Calculated properties

[LDA] TaWCrC (P-3m1), +2.4% uniaxial deformation along [0001]: DOS within ~0.2 eV of E_F = 0.866 states/eV per atom, ΔE vs. the undeformed cell = 7.419 meV/atom, uniaxial stress (tension positive) = 7.890 GPa
[PBE] chlorargyrite (AgCl), +4.5% shear deformation between [001] and [110]: calculated band gap = 0.88 eV [experimental value: unstrained AgCl (rock-salt, Fm-3m): band gap = 3.2 eV (300 K, indirect)]
[MACE-MPA-0 (machine-learned potential)] ZrTa2Ge3 (P-3m1) (remark: without LO-TO splitting): highest phonon wavenumber at q = 0 (without LO–TO splitting) = 225 cm^-1
[PBE] Ba4CaZr5O15 (Cmmm): lattice parameter a = 5.959 Å, lattice constant b = 29.72 Å, unit cell dimension c = 4.210 Å, ρ = 5.726 g cm⁻³, average distance from each atom to its closest neighbor = 2.267 Å, d_min(Ba–first shell) = 2.937 Å
[PET-OMAD-S (machine-learned potential)] WAl (Cmmm): polycrystalline shear modulus in the Voigt-Reuss-Hill approximation = 85.35 GPa, aggregate Young's modulus Y (VRH) = 224.4 GPa, VRH Poisson's ratio = 0.315, aggregate compressional wave velocity V_P = 5.212 km/s, transverse sound velocity v_t of the polycrystalline aggregate = 2.709 km/s, Debye temperature from elastic constants = 365.6 K
[LDA] BaSrTi2O6 (I4mm), +3% shear deformation between [001] and [100] (remark: doubtful): ΔE vs. the undeformed cell = 4.285 meV/atom, shear stress component = 3.822 GPa
[GLLB-SC] Ga4Al4P7As (P3m1), uniaxial ε_[0001] = +1%, ε_⊥ = 0: harmonic mean of the directional hole effective masses = 0.307 mₑ
[HSE06@PBE] SrCaZr2O6 (I-42m), +2% uniaxial strain along [001], other dimensions held: calculated band gap = 5.65 eV
[GLLB-SC] B1 MgO: effective mass of electrons = 0.41 mₑ
[PBE] ordered Sn0.25Si0.25Ge0.5 (P-4m2), +3.6% uniaxial deformation along [001] (remark: without LO-TO splitting): highest phonon wavenumber at q = 0 (without LO–TO splitting) = 349 cm^-1
[PBEsol] SiGe2 (P-3m1): ρ = 4.411 g cm⁻³, average distance from each atom to its closest neighbor = 2.396 Å, lattice parameter a = 3.949 Å, unit cell dimension c = 9.666 Å, mean Si-site bond distance (CN = 4) = 2.395 Å
[PBE] YAlO3 (R-3c), +0.5% uniaxial deformation along [0001]: ΔE vs. the undeformed cell = 0.265 meV/atom, uniaxial stress (tension positive) = 1.632 GPa
[BLYP+U] MnBiS2Cl (C2/m): net magnetic moment μ = 1.00 μ_B/atom
[PET-OMat-S (machine-learned potential)] TiTaW2Co12 (Amm2): lowest zone-center optical phonon frequency (negative if imaginary) = 105.5 cm^-1
[LDA] hexagonal YPdAl (P-62m) (remark: doubtful: it includes the strain energy of another functional's geometry): formation enthalpy = -0.91 eV/atom
[MACE-MPA-0 (machine-learned potential)] BiPb2TaO6 (Fm-3m) (remark: without LO-TO splitting): highest phonon wavenumber at q = 0 (without LO–TO splitting) = 801 cm^-1
[rVV10] trigonal Se, biaxially strained by +3% in the (0001) plane: harmonic mean of the directional hole effective masses = 0.345 mₑ, ΔE vs. the undeformed cell = 4.202 meV/atom, mean in-plane stress σ_∥ (positive = tensile) = 0.786 GPa [experimental value: unstrained Se (trigonal, P3121): hole mass = 1.4 m_e (density-of-states)]
[PBE] TaNbNi2Al4 (Cm) (remark: doubtful: it includes the strain energy of another functional's geometry): formation enthalpy = -0.24 eV/atom
[GFN1-xTB (tight binding)] Ga2PAs (Pmn21), +2% biaxial strain in the (001) plane, other dimensions held: ΔE vs. the undeformed cell = 7.656 meV/atom, mean in-plane stress σ_∥ (positive = tensile) = 2.538 GPa
[r2SCAN] ordered Mg0.75Zn0.25O (Cmmm): E − E(P3m1) = -77.95 meV/atom
[LDA] InGa2AlO6 (R3), -3% biaxial strain in the (0001) plane (remark: doubtful): harmonic mean of the directional hole effective masses = 2.452 mₑ
[r2SCAN] 2H-AlN: volume = 10.5 Å3/atom [experimental value: volume = 10.43 Å³/atom (diffraction)]
[PET-OMat-S (machine-learned potential)] SmOCl (P4/nmm), +0.8% biaxial strain in the (110) plane: volume = 18.4 Å3/atom [experimental value: unstrained SmOCl (P4/nmm): volume = 17.76 Å³/atom (diffraction)]
[PBEsol] ordered MgS0.6Se0.4 (R3m): harmonic mean of the directional hole effective masses = 0.733 mₑ